DFT results

| compound | space group | system | functional | result | expt. |
|---|---|---|---|---|---|
| BiSb5Te6 | P3m1 | +2.4% biaxial strain parallel to (0001), zero out-of-plane strain | PBE+D3(BJ) | strain-induced change in total energy 11.38 meV atom⁻¹; direction-averaged in-plane stress σip (positive for tension) 2.283 GPa | - |
| Mo2S8TaW | P-6m2 | - | GFN1-xTB (tight binding) | compression modulus 58 GPa | - |
| KLaHf2O6 | Amm2 | - | r2SCAN | electron effective mass m* 0.66 mₑ | - |
| chromium(II) orthosilicate | Fddd | under uniaxial strain of -3% in the [001] direction | LDA | magnetic moment per atom 0.00 μB/atom | - |
| MoSeTe3W | P3m1 | -0.75% biaxial strain parallel to (0001) | rev-vdW-DF2 | min. optical phonon freq. at Γ (imag. as negative) 24.71 cm⁻¹ | - |
| Ag2O6SiTe | R3 | +3.6% biaxial strain parallel to (0001) | PBE+D3 | calculated Eg 0.00 eV | - |
| Li2O7P2Pd | Imma | under uniaxial strain of +2.25% in the [100] direction | PBE | lattice parameter a 6.652 Å; b-axis lattice constant 13.14 Å; unit-cell edge length c 7.208 Å; mass per unit volume 3.102 g/cm^3; average distance from each atom to its closest neighbor 1.658 Å; minimum distance from Li to its nearest neighbors 1.984 Å | Li2O7P2Pd (Imma): a = 12.586, b = 7.495, c = 5.812 Å (powder XRD, on the paper's own axes) |
| Mn2SSe | R-3m | +1.5% biaxial strain parallel to (0001) | PBEsol | cell volume per atom 17.4 Å³/atom | - |